First-principles data

Compound  Symmetry  System  Functional  Remark  Result  experimental value
NiAs-type scandium monotelluride  P63/mmc, no. 194  -  PBE  -  formation energy per atom -1.18 eV/atom  -
tetragonal TiPt2H  I-4m2, no. 119  (001)-oriented surface  r²SCAN  -  work function φ 4.57 eV  -
trigonal NaYCdF6  P3, no. 143  (11-20)-oriented surface, against: GaAs  band alignment (HSE06, as a correction to r2SCAN+rVV10)  -  E_CBM − E_CBM(GaAs) for the most stable facet in HSE06 1.18 eV; VBO for holes coming from GaAs (HSE06, most stable face) 4.93 eV; HSE06 min(CBO, VBO) vs. GaAs 1.18 eV  -
MoTe2, doped with 10^19.3 cm⁻³ Nb, grown at 800 °C with anion share 0.3  -  -  HSE06 defect energies with mass action  an upper limit  log10(compensating charge concentration [cm^-3]) 12  -
orthorhombic SrAl2O4 (strontium aluminate)  Pnma, no. 62  -  r²SCAN  -  computed minimum direct energy gap 5.18 eV  SrAl2O4 (P21): optical gap 6.5 eV (onset of fundamental absorption in VUV spectra)
hexagonal MgS (magnesium sulfide)  P63/mmc, no. 194  -  r²SCAN  -  V/N 21.1 Å³/atom  MgS (Fm-3m): volume 17.61 Å³/atom (diffraction)
orthorhombic Mg4Rh3PtGa  Amm2, no. 38  -  r²SCAN  -  formation energy per atom -0.66 eV/atom  -
ZrCu2P2  P-3m1  -  r²SCAN  -  net spin moment 0.00 Bohr magnetons per atom  -